First-principles data

| formula | space group | method | result | observed |
|---|---|---|---|---|
| Rb₃S₄V | I4̄3m | DFT-PBE | ΔHf -1.14 eV per atom | - |
| Na₃NbO₄ | I4̄2m | DFT-r2SCAN | mean atomic volume 15.9 Å³/atom | Na3NbO4 (C2/m): volume = 12.25 Å³/atom (300 K, diffraction) |